| formula | space group | system | theory | remark | result | experiment |
|---|---|---|---|---|---|---|
| Ag2BeSeSnTe3 | P1 | - | DFT-PBEsol | - | formation energy -0.19 eV/atom | - |
| TiFeNiAl | F-43m | - | DFT (r2SCAN) | - | mean atomic volume 12.4 Å³ per atom | - |
| Pd5Pt | P4/mmm | - | DFT (r2SCAN) | - | a-axis lattice constant 2.765 Å; unit cell dimension c 11.75 Å; density ρ 13.44 g/cc; ⟨d_NN⟩ 2.764 Å | - |
| CoZr2 | I4/mcm | - | PET-OMat-S (machine-learned potential) | - | mean atomic volume 18.5 Å³ per atom | volume 18.62 Å³/atom (diffraction) |
| GeNiTi | P4/nmm | - | DFT (r2SCAN) | - | formation energy -0.66 eV/atom | - |
| As3Mg4Na | R-3m | - | DFT-PBEsol | - | formation energy -0.59 eV/atom | - |
| AlAs6BGaIn3 | Cm | - | DFT (LDA) | doubtful: it includes the strain energy of another functional's geometry | formation energy -0.12 eV/atom | - |
| Pb2Y | Cmcm | -1.5% (100) biaxial strain | DFT (r2SCAN) | - | a-axis lattice constant 4.581 Å; b-axis length 16.56 Å; unit cell dimension c 4.427 Å; density ρ 9.953 g/cc; ⟨d_NN⟩ 3.181 Å; smallest first-neighbour distance of yttrium 3.222 Å | Pb2Y (Cmcm): a = 4.55, b = 16.46, c = 4.45 Å (diffraction, on the paper's own axes) |
| ILi4N | R-3m | - | DFT-PBEsol | - | Hill-averaged shear modulus G_H 23.29 GPa; Young's modulus E in the Hill approximation 57.71 GPa; single-crystal elastic constant C11 70.48 GPa; single-crystal elastic constant C12 29.65 GPa; single-crystal elastic constant C13 16.06 GPa | - |
| MgRhSc | P-62m | - | hybrid DFT (HSE06) | doubtful: it includes the strain energy of another functional's geometry | formation energy -0.71 eV/atom | - |
| orthorhombic SSn | Pnma | at a pressure of 3 GPa | r2SCAN-L | - | mean atomic volume 23.4 Å³ per atom | SSn (Pnma) at ambient pressure: volume 24.31 Å³/atom (diffraction) |
| Au2Hf2PdPt3 | C222 | - | DFT (r2SCAN) | - | theoretical VBM–CBM gap 0.00 eV | - |
| CdCs2I6Sn | Fm-3m | - | r2SCANh | - | theoretical VBM–CBM gap 1.30 eV | - |
| AsCuNa2 | Cmcm | under uniaxial strain of -2% in the [001] direction | SevenNet-l3i5 (machine-learned potential) | - | E_strained − E_unstrained 1.019 meV per atom; longitudinal stress in uniaxial tension (+) or compression (−) -0.778 GPa | - |
| As2CdHgP2Sr4 | Pm | - | DFT (r2SCAN) | - | mean atomic volume 29.9 Å³ per atom | - |
| AlIn4P4Sb | Imm2 | - | PET-OMAD-S (machine-learned potential) | without LO-TO splitting | maximum zone-center phonon frequency (no LO-TO splitting) 389 cm-1 | - |